{"formula": "LaMoN3", "sg": "Pmc2_1", "case": "+0.8% uniaxial strain along [010]", "xc": "r²SCAN", "volume per atom [Å³ per atom]": 13.5}
{"formula": "ordered Cs0.5K0.5Br", "sg": "R-3m", "xc": "r²SCAN", "volume per atom [Å³ per atom]": 42.1}
{"formula": "Sr4ZnIn", "sg": "P4/mmm", "xc": "HSE", "volume per atom [Å³ per atom]": 40.1}
{"formula": "NbVO5", "sg": "P21/m", "xc": "rVV10", "volume per atom [Å³ per atom]": 12.5}
{"formula": "Th2NAsO", "sg": "P3m1", "xc": "DFT-LDA", "volume per atom [Å³ per atom]": 19.1}
{"formula": "PtAuCuIn", "sg": "F222", "xc": "HSE", "volume per atom [Å³ per atom]": 16.2}
{"formula": "Ta3Nb2Mo", "sg": "Cmmm", "xc": "r2SCAN+SOC", "volume per atom [Å³ per atom]": 17.5}
{"formula": "RbLaO2", "sg": "R3m", "xc": "PET-MAD-S 1.6 (machine-learned potential)", "volume per atom [Å³ per atom]": 19.8, "expt.": "RbLaO2 (R-3m): volume = 19.82 Å³/atom (diffraction)"}